Simulation summary

formula, space group, theory, result, observed
FePtCl₆·6H₂O, P-1, r2SCAN+U+rVV10, theoretical lowest direct bandgap 0.91 eV; theoretical band gap in the presence of spin-orbit coupling 0.94 eV, -
K2GeSi6O15, Cc, HSE06, theoretical lowest direct bandgap 6.65 eV; theoretical band gap in the presence of spin-orbit coupling 6.51 eV, -
KAgZnBr4, P21/m, HSE06, theoretical lowest direct bandgap 4.02 eV; theoretical band gap in the presence of spin-orbit coupling 3.97 eV, -
KBiSn₂Br₈, P2/m, HSE06, theoretical lowest direct bandgap 2.57 eV; theoretical band gap in the presence of spin-orbit coupling 1.63 eV; theoretical direct band gap with SOC 1.91 eV, -
Li6MnBr8, Fm-3m, HSE06, theoretical lowest direct bandgap 5.00 eV, -
TlAs₄O₆I, P6/mmm, HSE06, theoretical lowest direct bandgap 4.25 eV; theoretical band gap in the presence of spin-orbit coupling 3.56 eV; theoretical direct band gap with SOC 4.15 eV, -
MgZnGe₂O₆, C2/c, GW (G0W0 from r2SCAN), theoretical lowest direct bandgap 5.51 eV; Z_VBM 0.78; renormalisation factor Z at the conduction-band minimum 0.84; theoretical band gap in the presence of spin-orbit coupling 5.27 eV; theoretical direct band gap with SOC 5.51 eV, -
sulvanite Cu₃VS₄, -, HSE06, theoretical lowest direct bandgap 2.38 eV; theoretical band gap in the presence of spin-orbit coupling 2.01 eV, "band gap = 1.55 eV (powder, optical spectroscopy)"